formula & symmetry & case & functional & remark & result & measured \\
\hline
SrScAg2Ga2 & P-3m1 & - & r2SCAN+rVV10 & - & atomic volume 21.8 Å³/atom & - \\
CaPt2ZnSi & P4/nmm & - & r2SCAN+D3(BJ) & - & density of states N(E) averaged over approximately EF ± 0.2 eV 0.425 states/eV per atom & - \\
Cs2AgRhCl6 & Fm-3m & - & PET-OMAD-S (machine-learned potential) & - & lowest zone-centre optic mode frequency (negative when imaginary) 51.10 cm⁻¹ & - \\
CeFe2Al3 & P6/mmm & - & r2SCAN+SOC & doubtful & density of states N(E) averaged over approximately EF ± 0.4 eV 1.050 states/eV per atom; highest spin magnetic moment among all atomic sites 2.432 μB; largest magnitude of the atomic orbital moment μL 0.159 μB & - \\
Ni2CuIn5 & Imm2 & - & GGA-PBEsol & - & atomic volume 19.3 Å³/atom & - \\
Mg8SSe7 & P3m1 & - & SCAN+rVV10 & - & electron band mass 0.22 mₑ & - \\
CdSb2 & Pa-3 & - & PET-MAD-S 1.6 (machine-learned potential) & without LO-TO splitting & highest phonon wavenumber at q = 0 (without LO–TO splitting) 165 cm⁻¹ & - \\
C4Cl2F6Te & C2/c & - & SG4 & doubtful: it includes the strain energy of another functional's geometry & enthalpy of formation -0.76 eV/atom & - \\
Rb2CdGeSe4 & I-4 & - & PET-MAD-S 1.6 (machine-learned potential) & - & G_Hill 7.14 GPa; Young's modulus (Voigt–Reuss–Hill average) 19.49 GPa; elastic stiffness c11 54.91 GPa; elastic stiffness c12 20.13 GPa; elastic stiffness c13 16.41 GPa; elastic stiffness c33 22.81 GPa & - \\
CrZn & P4/nmm & spin spiral with a rotation angle of 90° & GGA-PBEsol & - & highest spin magnetic moment among all atomic sites 0.000 μB; total energy with respect to the solution started from parallel spins -0.001 meV per Cr atom; density of states N(E) averaged over approximately EF ± 0.4 eV 0.691 states/eV per atom & - \\
digallium triselenide & Pnma & - & HSE06 hybrid DFT & - & calculated electronic band gap 2.09 eV & Ga2Se3 (phase not stated): band gap 1.9 eV \\
ZnHg3Te4 & Amm2 & - & GGA-PBEsol & - & atomic volume 32.7 Å³/atom & - \\
CS14 & R-3m & at a pressure of 1.5 GPa & rVV10 & - & mh* (harmonic average over directions) 3.160 mₑ & - \\
Si5Ge4Sn & Imm2 & +1.2% uniaxial strain along [001] & HSE06 hybrid DFT & - & atomic volume 22.5 Å³/atom & - \\
AlGeTaO6 & P42nm & - & r2SCAN meta-GGA & - & mh* (harmonic average over directions) 1.623 mₑ & - \\
CsO2Cl & Cmcm & (100)-plane biaxial strain: +1.5% & GGA-PBEsol & - & calculated electronic band gap 2.27 eV & - \\
CaCu2GeSe4 & I-4 & - & PET-OMat-S (machine-learned potential) & - & enthalpy of formation -0.58 eV/atom & - \\
PbGe8C & R3m & - & GFN1-xTB (tight binding) & - & atomic volume 23.4 Å³/atom & - \\
Sr2CaMgCu4Sb4 & C2/m & +1% biaxial strain in the (001) plane & PET-OMAD-S (machine-learned potential) & - & strain energy Es 1.545 meV per atom; mean in-plane stress σ∥ (positive = tensile) 1.026 GPa & - \\
FeCo4Sn5 & P4/mmm & - & PBEsol+DMFT & - & highest long-lived on-site d-electron moment in the paramagnetic (PM) phase 0.936 μB; largest instantaneous d-shell magnetic moment 1.884 μB; m*/m_band 1.839 & - \\
Al3PAs2 & I-4m2 & in the Ga3PAs2 lattice & GW (G0W0@r2SCAN) & - & calculated smallest valence-to-conduction band gap at the same k-point 2.684 eV & - \\
Ge10SiC & Cm & - & GGA-PBEsol & - & density of states N(E) averaged over approximately EF ± 0.4 eV 0.117 states/eV per atom & - \\
SrZrSbAsO8 & Cm & - & DD-RSH-CAM & - & calculated electronic band gap 6.91 eV & - \\
In2AsP & Imm2 & - & HSE06 hybrid DFT & - & density of states N(E) averaged over approximately EF ± 0.4 eV 0.415 states/eV per atom & - \\
ZrTeSe4 & C2/m & (100)-plane biaxial strain: +1.5% & rev-vdW-DF2 & - & atomic volume 27.0 Å³/atom & - \\
LaCuO3 & Pm-3m & - & r2SCAN meta-GGA & - & bulk modulus K 193 GPa & - \\
pyrite-type SiN2 & - & (001)-plane biaxial strain: +2.4% & r2SCAN meta-GGA & - & electron band mass 0.61 mₑ & - \\
half-Heusler NiMnSb & F-43m & (001)-plane biaxial strain: +0.75% & WC & - & density of states N(E) averaged over approximately EF ± 0.2 eV 0.247 states/eV per atom; Fermi velocity averaged over the Fermi surface 8.092 10⁵ m/s; near-EF spin polarization 95.47 %; highest spin magnetic moment among all atomic sites 3.583 μB & unstrained NiMnSb (half-Heusler, F-43m): ordered moment 3.85 μB (for Mn, spin moment only, XMCD sum rules) \\
Co4Zn3Sn & I4/mmm & in the Rh4Zn3Sn lattice & HSE06 hybrid DFT & - & density of states N(E) averaged over approximately EF ± 0.2 eV 0.318 states/eV per atom & - \\
Mg4SSe2Te & C222 & C222 order & GGA-PBEsol & - & mh* (harmonic average over directions) 1.292 mₑ; configurational energy (P-4m2 ordering taken as zero) -3.623 meV per atom & - \\
BiInF6 & R-3 & - & GAM & doubtful: it relaxed to a cell whose proportions differ from the given one's by over 8% & Debye characteristic temperature from elastic data 206.5 K & - \\
CaC2-type yttrium dicarbide & - & shear strain of +3.6% between the [100] and [001] directions & HISS & - & calculated electronic band gap 0.00 eV & unstrained YC2 (I4/mmm): band gap 0 eV (a metal, no gap) \\